Calculated properties

monoclinic Ge1 O12 Si3 Zr2 [P2] by rVV10 (remark: doubtful: it includes the strain energy of another functional's geometry) => formation energy referenced to the P2 phases of GeSiO<sub>4</sub> and ZrSiO<sub>4</sub> -34.40 meV/atom
α-WSi<sub>2</sub> by MACE-MPA-0 (machine-learned potential) => volume 13.5 Å³/atom [experiment: volume = 13.48 Å³/atom (diffraction)]
TiNbCN [P-6m2], neutral Nb vacancy (next to 5 C), 36-atom cell by AM05 => DOS near E<sub>F</sub> (about ±0.4 eV) 0.402 states/eV per atom
WTe2, Sb substituting for W in a sheet, 1 in 12 by r2SCAN+rVV10 => largest atomic spin magnetic moment 0.117 Bohr magnetons
tetragonal As4 Cd1 Ge2 Mg1 [I-4], neutral Cd self-interstitial (Cd<sub>i</sub>), 32-atom cell, from the pure elements by TPSS (remark: doubtful: it includes the strain energy of another functional's geometry) => E<sub>f</sub> 2.02 eV
monoclinic In2 N5 Sc3 [C2/m] by DFT (PBEsol) => directional harmonic mean hole mass ⟨1/m<sub>h</sub>*⟩⁻¹ 0.500 m_0
orthorhombic O8 Si2 Sn1 Zr1 [Immm] by SevenNet-l3i5 (machine-learned potential) => Hill-averaged shear modulus G<sub>H</sub> 117.0 GPa, Young's modulus (Voigt–Reuss–Hill average) 299.8 GPa, highest phonon frequency at q = 0 for the cell used in the calculation 833.1 1/cm, formation energy referenced to the Cmmm phases of SnSiO<sub>4</sub> and ZrSiO<sub>4</sub> 10.41 meV/atom
orthorhombic C1 Ge1 Si1 [Imm2], (0 1 0) surface, 5.1 Å film by MACE-MPA-0 (machine-learned potential) => E<sub>surf</sub> 1.32 J/m2